DFT results

## In5SnSb3Te (P1)
r²SCAN+rVV10 results
shear elastic modulus: 20 GPa
Young's modulus E: 52 GPa

## Cr2SiB2 (Cmmm), (061) facet, non-spin-polarized
r2SCAN results
surface energy γ: 2.43 J m-2

## Fe19Si12O48 (P-1)
r²SCAN+U results
volume per atom: 11.0 A^3/atom

## dilead trioxide (Pb2O3) (P21/c)
HSE06 results
formation energy from the elements: -0.87 eV per atom
expt.: formation enthalpy -491.7 kJ/mol, or -1.019 eV/atom (298 K)

## Y2ZrN3 (P-3m1)
r2SCAN results
r2SCAN resistivity of a square wire of width 8 nm at 300 K, including any spin-orbit correction: 36.0 micro-ohm cm
τ_Drude (300 K, r2SCAN, SOC-corrected where applicable): 10.6 fs
phonon-limited resistivity at 77 K from the Ziman formula (r2SCAN, including any spin-orbit correction): 1.32 micro-ohm cm
unscreened plasma frequency (r2SCAN, spin-orbit corrected where applicable): 4.68 eV
(1/ρ)(dρ/dT) of the phonon-limited resistivity at 300 K in r2SCAN with any SOC correction: 0.464 % per K
ρ_max/ρ_min over crystal directions: 1.86

## Y3InSe6 (Cmc21)
r²SCAN with independent particles and HSE06's gap, where absorption reaches 1 per μm results
remark: by direct transitions alone, 0.34 eV above the indirect gap
E(α = 1 μm⁻¹): 2.65 eV

## ZnSc2Se4 (Fd-3m)
r²SCAN+rVV10 results
lattice contribution to the thermal conductivity at 300 K, maximized over direction (Boltzmann equation, r2SCAN functional): 6.84 W m-1 K-1

## Y5MgTe4 (I4/m)
r²SCAN+rVV10 results
crystal density: 5.56 g/cm^3
energy above the lowest-energy combination of other phases: 83 meV per atom
cohesive energy (E_coh): 4.54 eV per atom
density of states at the Fermi energy: 0.36 per eV per atom

## TaNbC2 (C2/m)
r2SCAN results
volume per atom: 11.2 A^3/atom

## Mn2Fe4Ga2C (P4/mmm)
r²SCAN+DMFT at 600 K with a fixed double counting results
sensitivity of the electrical resistivity to a factor-of-ten decrease in the assumed scattering rate: 4 %
paramagnetic PF (DMFT, 600 K): 0.1 μW/(cm K²)
paramagnetic DMFT electronic thermal conductivity at 600 K: 9.3 W m-1 K-1

## calcium magnesium silicide (CaMgSi) (Pnma)
r2SCAN results
magnetic moment per atom: 0.00 μ_B/atom

## Sm2MnRhO6 (P-1)
r2SCAN results
crystal density: 7.86 g/cm^3
energy above the lowest-energy combination of other phases: 17 meV per atom

## MgZr2O5 (Cmcm)
r2SCAN results
crystal density: 4.42 g/cm^3
energy above the lowest-energy combination of other phases: 56 meV per atom
cohesive energy (E_coh): 6.90 eV per atom

## Pd2Au3In3 (P-62m)
r²SCAN+rVV10 results
formation energy from the elements: -0.37 eV per atom

## ZnIn2GeN4 (Pc)
r2SCAN results
compression modulus: 160 GPa

## Cd3(TeO3)2Cl2 (C2/m)
r²SCAN+D4 results
magnetic moment per atom: 0.00 μ_B/atom

## AgAsO3 (R-3)
r2SCAN results
shear elastic modulus: 32 GPa
Young's modulus E: 88 GPa

## roquesite (copper indium disulfide)
r²SCAN+rVV10 results
volume per atom: 20.9 A^3/atom
expt.: volume 21.22 Å³/atom (diffraction)

## CsCd (P-1)
r²SCAN+rVV10 results
plasma frequency ωp along a: 1.57 eV
plasma frequency for light polarized along b: 2.20 eV
unscreened plasma frequency along c: 1.35 eV
free-carrier plasma frequency along the direction where it is highest: 2.22 eV

## Mn6Co6Ga3Ge (R3m)
r2SCAN results
shear elastic modulus: 84 GPa
Young's modulus E: 211 GPa

## ZnIn2SeS3 (P1)
r2SCAN results
compression modulus: 38 GPa

## Hf2Ir5Si3 (Cmc21)
r2SCAN results
computed energy band gap: 0.00 eV

## ordered Mg0.8Cd0.2S (I-4m2)
r2SCAN results
crystal density: 2.65 g/cm^3
energy above the lowest-energy combination of other phases: 27 meV per atom
cohesive energy (E_coh): 3.75 eV per atom

## DyZn5 (P6/mmm), (30-31) facet
r2SCAN results
workfunction: 3.92 eV

## LiCr2Mo3O12 (P-1)
r²SCAN+U results
largest atomic magnetic moment: 2.42 μB
magnetization: 0.00 T
lowest energy among non-FM spin configurations, referenced to FM: -25 meV per magnetic atom

## Ti3MoB4 (Pm)
r2SCAN results
magnetic moment per atom: 0.00 μ_B/atom

## SrMgIn2 (Pnma), (102) facet
r²SCAN+rVV10 results
workfunction: 2.80 eV

## ordered GaSe0.75S0.25 (P21/m), temperature: 600, bands: hse06, carriers: holes, doping: 19
r²SCAN's bands fitted to HSE06's (with spin-orbit coupling) results
band gap used in the calculation (HSE06 with spin-orbit coupling): 1.99 eV

## LiAgCl4 (C2/c)
HSE06 results
computed energy band gap: 1.62 eV

## In2Se2S (I41md)
r²SCAN+rVV10 results
crystal density: 4.23 g/cm^3
energy above the lowest-energy combination of other phases: 86 meV per atom
cohesive energy (E_coh): 3.38 eV per atom

## Sm3GaO6 (Cmc21)
HSE06 results
crystal density: 7.20 g/cm^3
energy above the lowest-energy combination of other phases: -13 meV per atom

## CaLa2TiO6 (P21/c)
first-order quasi-harmonic phonons in HSE06 (with r²SCAN's k-mesh correction) results
vibrationally corrected HSE06 volume V at T = 300 K: 13.67 A^3/atom
proportion of the positive thermal expansion contribution cancelled by negative-Grüneisen phonons at 300 K in HSE06: 0.00 %